First-principles data

| crystal | symmetry | system | lab value | theory | remark | result |
|---|---|---|---|---|---|---|
| 2H-cuprous aluminate | P63/mmc | - | - | HSE06 | - | computed minimum vertical gap between the valence and conduction bands 3.94 eV |
| triclinic CuGaCOCl4 | P-1 | - | volume 24.42 Å³/atom (288 K, diffraction) | r2SCAN+D4 | - | volume per atom 23.2 Å³/atom |
| cubic Na3BaTa4O12 | Im-3 | - | - | isotropic Eliashberg theory in r2SCAN | - | superconducting critical temperature Tc (isotropic Migdal–Eliashberg, r2SCAN) 0.0 K |
| Rb7Na3Er4(IO3)F21 | R3m | - | - | r2SCAN+rVV10 | - | volume per atom 17.0 Å³/atom |
| C49 titanium disilicide(010) | Cmcm | - | - | r²SCAN | - | specific surface energy 1.80 J/m² |
| FePd9O10 | P2/m | - | - | r2SCAN+U | - | computed bandgap energy 0.00 eV |
| monoclinic Mg2Ga2(CN2)5 | C2/c | - | - | r2SCANh | - | volume per atom 11.1 Å³/atom |
| La8Mg2P3S6 | R-3m | - | - | r2SCAN+rVV10 | - | total magnetic moment per atom 0.00 Bohr magnetons per atom |
| rhombohedral Be3N2 (beryllium nitride) | R3m | temperature: 300, bands: hse06, carriers: electrons, doping: 19 | - | perturbation theory (r2SCAN) | - | electronic contribution to the dielectric constant as entered in AMSET 4.5 |
| orthorhombic W3O8 | Cmmm | - | - | r²SCAN | - | volume per atom 13.4 Å³/atom |
| monoclinic Bi2TiNbO7 | C2 | - | - | r²SCAN | - | ΔHf -2.25 eV/atom |
| monoclinic ZnAs2 (zinc diarsenide) | C2/c | (111) surface | - | r²SCAN | - | specific surface energy 0.49 J/m² |
| cubic ZnAl2O4 (zinc aluminate) | Fd-3m | temperature: 300 | thermal conductivity 27.3 W/(m K) (ceramic, 97.0% dense, xenon flash) | Boltzmann equation in PET-MAD, on a structure that the potential relaxed and DFT didn't | - | mean lattice thermal conductivity κL at 300 K (BTE, machine learning potential) 25.83 W/m-K; lattice thermal conductivity along the most conductive direction at 300 K from the Boltzmann transport equation with a machine-learned potential 25.83 W/m-K; lattice thermal conductivity along the least conductive direction at 300 K (BTE, machine-learned potential) 25.83 W/m-K; lattice thermal conductivity anisotropy ratio κ_max/κ_min at 300 K (BTE, machine-learned potential) 1.00; orientation-averaged phonon thermal conductivity at 300 K excluding phonon-isotope scattering (BTE with MLIP force constants) 26.61 W/m-K; average fractional linewidth Γ/ω at T = 300 K from the phonon BTE with an ML potential 0.85 % |
| monoclinic Hf5NbN6 | C2/m | - | - | r²SCAN | - | Allen-Dynes logarithmic average frequency ωln calculated with the r2SCAN functional 17.0 meV; London magnetic penetration depth of the defect-free crystal from r2SCAN 49 nm; r2SCAN superconducting coherence length in the clean limit 35 nm; Fermi-surface variation of the superconducting energy gap Δ calculated with r2SCAN 53 %; electron–phonon coupling constant times mean square phonon energy in r2SCAN 1040 meV² |
| hexagonal Sc2Si3 | P6/mmm | - | - | r²SCAN | - | total magnetic moment per atom 0.00 Bohr magnetons per atom |
| tetragonal InTaO4 (indium tantalate) | I41md | temperature: 300 | - | r²SCAN | - | κph ∥ c (300 K, BTE, r2SCAN) 11.35 W/m-K |
| SrPbDyTaO6 | P21/c | temperature: 300 | - | Boltzmann equation in the hybrid HSE06 | - | direction-averaged lattice thermal conductivity κ_lat at 300 K from the HSE06 phonon BTE 1.39 W/m-K; κL along the lowest-κ direction at 300 K (HSE06, BTE) 1.31 W/m-K; max/min LTC anisotropy at 300 K (DFT-HSE06 + BTE) 1.15; average phonon linewidth-to-frequency ratio at 300 K from the Boltzmann transport equation with HSE06 4.87 %; relative coherence contribution to the lattice thermal conductivity at 300 K (BTE, HSE06) 41.86 % |
| MgSb2Te4 | R-3m | - | - | vdW-DF-cx | - | total magnetic moment per atom 0.00 Bohr magnetons per atom |
| tetragonal Be16BC7 | P4/mmm | - | - | r²SCAN | - | volume per atom 6.9 Å³/atom |
| Y3AlN2 | P63/mmc | - | - | r²SCAN | - | theoretical density 4.84 g/cc; energy relative to competing phases 121 meV per atom; crystal binding energy relative to isolated atoms 5.61 eV/atom; total DOS at the Fermi energy 0.34 per eV per atom |
| trigonal Rb2BaPb2UO9 | P-3c1 | - | - | HSE06 | - | total magnetic moment per atom 0.00 Bohr magnetons per atom |
| KTiTaO5 | Pnma | temperature: 300, bands: hse06, carriers: holes, doping: 19 | - | strained cells' levels (r2SCAN, without spin-orbit coupling) | - | hole deformation potential 1.6 eV |
| hexagonal Sc4AsSe3 | P63/mmc | spin-orbit: if heavy | - | r²SCAN | - | phonon-limited electrical resistivity at 300 K in the lowest-resistivity direction 24.25 μΩ·cm; electrical resistivity anisotropy ratio (max/min) 2.96; ρph(77 K) from Ziman's formula (r2SCAN, with any SOC correction) 3.96 μΩ·cm; temperature coefficient of the phonon-limited resistivity at 300 K (r2SCAN, with any spin-orbit correction) 0.374 % per K; τ_Drude (300 K, r2SCAN, SOC-corrected where applicable) 16.6 fs; r²SCAN intraband plasma frequency with spin-orbit coupling correction, if any 3.08 eV |
| Na2TaNbO4 | P-6m2 | - | - | HSE06 | - | computed bandgap energy 2.08 eV |
| Mo8BS16Br3 | R3 | (0001) surface | - | r2SCAN+rVV10 | - | specific surface energy 0.13 J/m² |
| orthorhombic SnTe (tin(II) telluride) | Pnma | - | SnTe (NaCl structure (B1), Fm-3m): formation enthalpy -61.2 kJ/mol (298 K) | r2SCAN+rVV10 | - | ΔHf -0.27 eV/atom |
| orthorhombic ScTi4N5 | Immm | - | - | r²SCAN | - | volume per atom 9.8 Å³/atom |
| rhombohedral In6Se3S4 | R3 | - | - | r²SCAN | - | theoretical density 5.67 g/cc; energy relative to competing phases 108 meV per atom; crystal binding energy relative to isolated atoms 3.21 eV/atom; total DOS at the Fermi energy 0.31 per eV per atom |
| cubic In4SnS4 | Pa-3 | - | In4SnS4 (cubic): density 4.981 g/cm³ (calculated from X-ray cell) | HSEsol | - | computed minimum vertical gap between the valence and conduction bands 2.18 eV; computed energy gap including spin-orbit interaction 2.11 eV; theoretical density 4.95 g/cc; energy relative to competing phases -32 meV per atom |
| trigonal Cd5Se4S | P3m1 | - | - | r2SCAN+rVV10 | - | volume per atom 27.7 Å³/atom |
| orthorhombic CuSbTe2 (copper antimony ditelluride) | Pnma | - | - | r2SCAN+rVV10 | - | total magnetic moment per atom 0.00 Bohr magnetons per atom |
| monoclinic K5CuO2(O2) | Cc | temperature: 300 | - | Boltzmann equation in the hybrid HSE06 | relaxed again to a c axis 15% longer than its try's | directionally averaged HSE06 κL at 300 K 0.97 W/m-K; κL along the lowest-κ direction at 300 K (HSE06, BTE) 0.80 W/m-K; max/min LTC anisotropy at 300 K (DFT-HSE06 + BTE) 1.55; average phonon linewidth-to-frequency ratio at 300 K from the Boltzmann transport equation with HSE06 6.19 %; relative coherence contribution to the lattice thermal conductivity at 300 K (BTE, HSE06) 44.78 % |